Calculations on MgSr5Se6 (No. 12) with r2SCAN yield a harmonic mean of the directional hole effective masses of 0.460 m₀ and a largest normal-mode wavenumber at the simulation cell's Brillouin-zone center of 187.4 cm-1.
With MACE-MPA-0 (machine-learned potential), we obtain for YTiIr2Al (I-4m2) an atomic volume of 18.6 Å³ per atom.
With HSE06, we obtain for kotulskite (PdTe) (P63/mmc) (+0.5% biaxial strain in the (0001) plane) an atomic volume of 21.4 Å³ per atom. In experiments on unstrained PdTe (P63/mmc), the volume is 21.17 Å³/atom (diffraction).
With HSE06, we obtain for SnZrTiC (No. 186) an atomic volume of 16.2 Å³ per atom.
With r2SCAN, we obtain for Pd4CdSc (No. 216) (at the lattice parameters of ScCdNi4) a lowest optical-branch frequency at the BZ center (negative for an imaginary mode) of -81.60 cm-1.
Calculations on Pb3O4 (No. 55) (+0.75% biaxial strain parallel to (100)) with r2SCAN yield a lowest optical-branch frequency at the BZ center (negative for an imaginary mode) of 31.26 cm-1, a mean high-frequency relative permittivity of 5.892 and a zero-frequency electronic refractive index (directional average) of 2.427. Experiment gives unstrained Pb3O4 (P42/mbc) a refractive index of 2.4 (pigment, visible light).
Calculations on Ca2BaBr6 (No. 162) (uniaxially strained by +1.2% along [0001]) with HSE06 yield a computed Eg^dir of 5.933 eV, a total energy per atom referenced to zero strain of 0.214 meV per atom and an axial stress under uniaxial loading (tensile positive) of 0.154 GPa.
With PBEsol, we obtain for ordered NbW0.5Mo0.5 (No. 12) a Poisson's ratio (Hill) of 0.338, a polycrystalline longitudinal sound velocity of 5.505 km s⁻¹, a speed of sound (shear waves, polycrystal) of 2.722 km s⁻¹ and an elastic-constant Debye temperature TD of 358.4 K.
With r2SCAN+rVV10, we obtain for TiCdSeO6 (No. 149) a CBM effective mass of 0.46 m₀.
With r2SCAN, we obtain for MoMgSrBaO6 (No. 216) (remark: doubtful: the cell and its end members may not have kept one structure) an energy of mixing ΔE_mix (reference states: Ba2MgMoO6 and Sr2MgMoO6, both in space group Fm-3m) of 7.534 meV per atom.
Calculations on Zn2InPdBa (No. 107) with PBEsol (remark: without LO-TO splitting) yield a highest Γ-point phonon frequency of 180 cm-1.
Calculations on Al2SSe2 (No. 9) (+1% biaxial strain parallel to (010)) with LDA yield an atomic volume of 23.2 Å³ per atom.
Calculations on Sn2HgBeAs4 (No. 121) with HSE06 yield a computed Eg^dir of 0.443 eV.
Calculations on ordered RbAgSe0.5Te0.5 (No. 187) (-3% biaxial strain parallel to (10-10)) with vdW-DF3-opt2 yield a total energy per atom referenced to zero strain of 8.991 meV per atom and a mean biaxial stress (tension positive) of -1.599 GPa.
Calculations on AlCuNiZr (No. 216) with PBEsol yield an elastic-constant Debye temperature TD of 375.2 K.
Calculations on CuRh2Mg3 (No. 123) with vdW-DF2 yield an elastic stiffness constant C33 of 133.9 GPa, an elastic stiffness constant C44 of 45.27 GPa, a Poisson's ratio (Hill) of 0.291, a polycrystalline longitudinal sound velocity of 4.868 km s⁻¹, a speed of sound (shear waves, polycrystal) of 2.643 km s⁻¹ and an elastic-constant Debye temperature TD of 347.4 K.
Calculations on CuAuSrSi2 (No. 119) (uniaxially strained by +1.6% along [001]) with r2SCAN yield a density of states N(E) averaged over approximately EF ± 0.2 eV of 0.295 states/eV per atom, a total energy per atom referenced to zero strain of 1.801 meV per atom and an axial stress under uniaxial loading (tensile positive) of 2.005 GPa.
Calculations on SnNi2 (No. 227) with HSE12s yield an atomic volume of 13.6 Å³ per atom.
With HSE06, we obtain for YPd2Sn (Fm-3m) (at 7.5 GPa) (remark: without LO-TO splitting) a highest Γ-point phonon frequency of 189 cm-1.
With HSE06, we obtain for AgMg2GaO4 (I-42m) (+2.25% shear strain between [001] and [100]) an average nearest-neighbor distance of 1.943 angstrom, a distance from oxygen to the closest atom in its first coordination shell of 1.849 angstrom and a distance from oxygen to the furthest atom in its first coordination sphere of 2.000 angstrom.
With PBEsol, we obtain for MnCa2O3 (No. 71) a formation energy of -2.52 eV/atom.
With mBEEF, we obtain for BaIr2O6 (P-31m) an atomic volume of 15.2 Å³ per atom.
Calculations on Al2CaGe2O8 (No. 147) with r2SCAN yield a mass density of 3.431 g/cc, an average nearest-neighbor distance of 1.783 angstrom, an a-axis length of 5.233 angstrom, a length of lattice vector c of 7.495 angstrom and an average distance between Ge and its 4 nearest neighbours of 1.747 angstrom.
Calculations on TiPt2Ni (I-4m2) with PBEsol yield a density of states N(E) averaged over approximately EF ± 0.2 eV of 0.743 states/eV per atom, an avg. Fermi velocity vF of 2.508 10⁵ m/s, a free-carrier plasma energy averaged over all directions of 3.496 eV, a basal-plane Drude plasma energy ħω_p of 3.021 eV, an unscreened plasma frequency along c of 4.292 eV and a mean ρ0 × λ over crystal directions of 15.71 10⁻¹⁶ Ω m².
Calculations on GaIn2Ag3Te6 (No. 5) with r2SCAN+D3(BJ) yield an atomic volume of 32.3 Å³ per atom.
Calculations on Al3La2Ge (No. 187) (at the lattice parameters of Sr2Al3Ge) with HSE06 yield a density of states N(E) averaged over approximately EF ± 0.2 eV of 0.376 states/eV per atom.
Calculations on RhBaPO6 (No. 149) with HSE06 yield a magnetic moment per atom of 0.22 Bohr magnetons per atom.
With r2SCAN-L, we obtain for ordered Mg0.5Hg0.5S (No. 31) a harmonic mean of the directional hole effective masses of 0.991 m₀.
With HSE06, we obtain for AgCoBa2C (No. 123) (under an applied pressure of 1.5 GPa) (remark: without LO-TO splitting) a highest Γ-point phonon frequency of 623 cm-1.
With HSE06, we obtain for VRh2Ni (P4/mmm) a density of states N(E) averaged over approximately EF ± 0.2 eV of 0.742 states/eV per atom, an avg. Fermi velocity vF of 3.303 10⁵ m/s, a polycrystalline shear modulus in the Voigt-Reuss-Hill approximation of 118.3 GPa, a VRH-averaged elastic modulus E of 309.8 GPa, an elastic stiffness constant C11 of 385.1 GPa and an elastic stiffness constant C12 of 217.7 GPa.
Calculations on ordered Zn0.25Cd0.5Hg0.25S0.75Se0.25 (No. 6) with PBEsol yield a K0 of 61 GPa.
Calculations on ordered In1.5Ga0.5S3 (No. 146) with MACE-MPA-0 (machine-learned potential) yield a polycrystalline shear modulus in the Voigt-Reuss-Hill approximation of 21.21 GPa, a VRH-averaged elastic modulus E of 58.26 GPa, an elastic stiffness constant C11 of 118.5 GPa, an elastic stiffness constant C12 of 73.96 GPa, an elastic stiffness constant C13 of 48.61 GPa and an elastic stiffness constant C33 of 114.2 GPa.